First-principles data

Compound	Symmetry	Functional	Average volume per atom [Å³/atom]	lab value
Mn3Co2Ge5	P6/mmm	r2SCAN	14.5	-
orthorhombic Ag2Zn3SiAs4	Pmma, No. 51	r²SCAN+rVV10	20.2	-
inverse spinel NiMn2O4	P4_122, No. 91	r²SCAN+U	10.6	NiMn2O4 (Fd-3m): volume 10.77 Å³/atom (diffraction)
rhombohedral FeVO3	R3c, No. 161	r²SCAN+U	10.2	-
orthorhombic FeInO3	Pna2_1, No. 33	r2SCAN	12.1	FeInO3 (P63/mmc): volume 11.67 Å³/atom (296 K, diffraction)
triclinic MgMnTa2Se6	P1, No. 1	r²SCAN+rVV10	22.9	-
monoclinic HfAsN3	C2/m, No. 12	r2SCAN	12.1	-
hexagonal Ni2P	P-62m, No. 189	r2SCAN	10.9	volume 11.17 Å³/atom (diffraction)
tetragonal In2AsN	P4_12_12, No. 92	r²SCAN+rVV10	21.7	-
monoclinic SrY2Te4	C2/m, No. 12	r²SCAN+rVV10	36.5	-
Sc3BSe6	P31m	r²SCAN+rVV10	22.6	-
rhombohedral Lu2MoFe3	R-3m, No. 166	r2SCAN	16.5	-
rhombohedral NiTi2Te5	R-3m, No. 166	r²SCAN+rVV10	25.7	-
Co3Cu4	I4/mmm	r2SCAN	11.2	-
rhombohedral ZnBe3WN4	R3m, No. 160	r2SCAN	8.4	-
trigonal NiIn4C2	P-3, No. 147	r2SCAN	19.4	-